{"compound": "LaYTa2O8", "space_group": "C2", "method": "r²SCAN", "polycrystalline shear wave velocity [km/s]": 2.998, "θ_D from the mean sound velocity [K]": 423.5}
{"compound": "ScSe5", "space_group": "Cmcm", "system": "free-standing 2D crystal, 1 layer", "method": "r2SCAN+D3(BJ)", "remark": "doubtful", "density of states within about 0.2 eV of the Fermi energy [states/eV per atom]": 0.308}
{"compound": "Pb4CdSTe4", "space_group": "P-1", "system": "neutral Cd_i center, 30-atom cell, from the pure elements", "method": "LDA", "remark": "doubtful: it includes the strain energy of another functional's geometry", "formation enthalpy [eV]": 1.33}
{"compound": "Ba2TiTaO6", "space_group": "Fm-3m", "method": "MN12-L", "remark": "doubtful", "density of states within about 0.4 eV of the Fermi energy [states/eV per atom]": 0.226}
{"compound": "Fe2Pd4Se3S", "space_group": "Cm", "method": "GGA-PBEsol", "ρ [g cm⁻³]": 8.971, "average nearest-neighbour interatomic distance [Å]": 2.307, "cell length a [Å]": 11.80, "unit-cell edge length b [Å]": 4.994, "unit cell dimension c [Å]": 5.799, "β (conventional cell) [°]": 119.1}
{"compound": "InGa3N4", "space_group": "I-42m", "system": "neutral v_N center, 32-atom cell", "method": "GGA-PBEsol", "computed largest E_g near the Fermi energy [eV]": 1.591, "computed E_LUMO − E_HOMO [eV]": 0.000, "measured": "InGa3N4 (alloy, P63mc): band gap 2.55 eV (film, 105 nm, 295 K, optical transmission)"}
{"compound": "Ca3PdIn3Ge2", "space_group": "P-62m", "method": "GGA-PBEsol", "atomic volume [A^3/atom]": 22.4}
{"compound": "Pd5SnSe2", "space_group": "I4/mmm", "method": "LDA", "density of states within about 0.2 eV of the Fermi energy [states/eV per atom]": 0.410}
{"compound": "Mn2CoIrNi5", "space_group": "Cm", "method": "r²SCAN", "ρ [g cm⁻³]": 10.26, "average nearest-neighbour interatomic distance [Å]": 2.471, "cell length a [Å]": 10.87, "unit-cell edge length b [Å]": 3.583, "unit cell dimension c [Å]": 5.731, "β (conventional cell) [°]": 108.3}
{"compound": "CaPtGa (11-20)", "space_group": "P-6m2", "system": "4.3 Å film", "method": "r²SCAN", "average nearest-neighbour interatomic distance [Å]": 2.605, "film thickness t from the outermost nuclear positions [Å]": 3.194, "shortest interatomic distance [Å]": 2.447}
{"compound": "Sc4Zr5 (101)", "space_group": "I4/mmm", "system": "8.1 Å film", "method": "HSE06", "density of states within about 0.2 eV of the Fermi energy [states/eV per atom]": 0.841}
{"compound": "AgBS2", "space_group": "P21", "method": "GGA-PBEsol", "Voigt–Reuss–Hill shear modulus [GPa]": 20.43, "E_VRH [GPa]": 53.24, "isotropic Poisson ratio (VRH)": 0.303, "speed of sound (longitudinal, polycrystalline) [km/s]": 4.117, "polycrystalline shear wave velocity [km/s]": 2.190}
{"compound": "W3Se2Te4", "space_group": "P-6m2", "system": "I_Se center, 1 in 8", "method": "MS-B86bl", "remark": "doubtful: it includes the strain energy of another functional's geometry", "substitution energy [eV]": 2.06}
{"compound": "CaNi3CuAg", "space_group": "Amm2", "method": "LDA", "density of states within about 0.4 eV of the Fermi energy [states/eV per atom]": 1.091}
{"compound": "CaMnF6 (010)", "space_group": "C2/m", "system": "14.3 Å film", "method": "SevenNet-l3i5 (machine-learned potential)", "surface energy [J m⁻²]": 0.57}
{"compound": "Ta4N5", "system": "(100)-oriented film, about 14 Å thick", "method": "r²SCAN", "density of states within about 0.2 eV of the Fermi energy [states/eV per atom]": 0.271}
{"compound": "CrGaSe3", "space_group": "P21/m", "system": "sheet, 2 layers", "method": "PBEsol+DMFT", "largest long-lived d-shell local moment in the paramagnetic state [μ_B]": 3.239, "instantaneous d-shell moment (maximum over sites) [μ_B]": 3.439}
{"compound": "Co7Cu", "space_group": "Imm2", "method": "EAM (force field)", "K_0 [GPa]": 180}
{"compound": "RuB2", "space_group": "Pmmn", "system": "S substituting for B, 1 in 16", "method": "MACE-MPA-0 (machine-learned potential)", "substitution energy [eV]": 2.03}
{"compound": "IrO3 (11-20)", "space_group": "R-3c", "system": "4.8 Å film", "method": "GGA-PBEsol", "surface energy [J m⁻²]": 1.14}
{"compound": "Rb2PdBrCl2I", "space_group": "Amm2", "method": "r²SCAN", "Voigt–Reuss–Hill shear modulus [GPa]": 7.08, "E_VRH [GPa]": 17.68, "mixing energy relative to Rb2PdCl3I and Rb2PdBr3I in the Amm2 structure [meV/atom]": -1.627, "isotropic Poisson ratio (VRH)": 0.249, "speed of sound (longitudinal, polycrystalline) [km/s]": 2.401, "polycrystalline shear wave velocity [km/s]": 1.388}
{"compound": "Mg4CuO5", "space_group": "I4/m", "method": "r²SCAN", "computed E_g [eV]": 0.00}
{"compound": "Ir2Co2PtAl5", "space_group": "P-1", "system": "Si_Al center (next to 6 Al, 3 Co, 4 Ir and 1 Pt), 1 in 15", "method": "PET-OMAD-S (machine-learned potential)", "substitution energy [eV]": 0.39}
{"compound": "La2Zn7Ga", "space_group": "P-4m2", "system": "neutral La vacancy, 30-atom cell, from the pure elements", "method": "optPBE-vdW", "remark": "doubtful: it includes the strain energy of another functional's geometry", "formation enthalpy [eV]": 3.37}
{"compound": "Al2Te3", "space_group": "Cc", "system": "(010) surface, 12.7 Å film", "method": "sX-LDA", "IP [eV]": 5.55}
{"compound": "Li2PbF6 (11-20)", "space_group": "P-31m", "system": "7.6 Å film", "method": "HISS", "IP [eV]": 10.04}
{"compound": "Zr2MoN3", "space_group": "C2/m", "system": "neutral v_Zr center (site 1 of 2), 36-atom cell", "method": "HSE06", "density of states within about 0.4 eV of the Fermi energy [states/eV per atom]": 0.263}
{"compound": "Sr2AgPdNi4Au4", "space_group": "C2", "method": "r²SCAN", "ρ [g cm⁻³]": 10.78, "average nearest-neighbour interatomic distance [Å]": 2.668, "cell length a [Å]": 5.240, "unit-cell edge length b [Å]": 9.688, "unit cell dimension c [Å]": 8.574, "β (conventional cell) [°]": 90.17}
{"compound": "stannite Cu2ZnGeS4", "system": "Re_Zn center, 1 in 5", "method": "MACE-MPA-0 (machine-learned potential)", "substitution energy [eV]": 3.04}
{"compound": "SrZrP2O8", "space_group": "P-1", "method": "HSE06", "cell length a [Å]": 5.141, "unit-cell edge length b [Å]": 7.783, "unit cell dimension c [Å]": 7.984}
{"compound": "NbW3Si8", "space_group": "P4/mmm", "method": "GGA-PBEsol", "density of states within about 0.4 eV of the Fermi energy [states/eV per atom]": 0.203}
{"compound": "Hf2Mo3Si4", "space_group": "P21/c", "system": "(100) surface, 12.5 Å film", "method": "GGA-PBEsol", "workfunction [eV]": 4.62}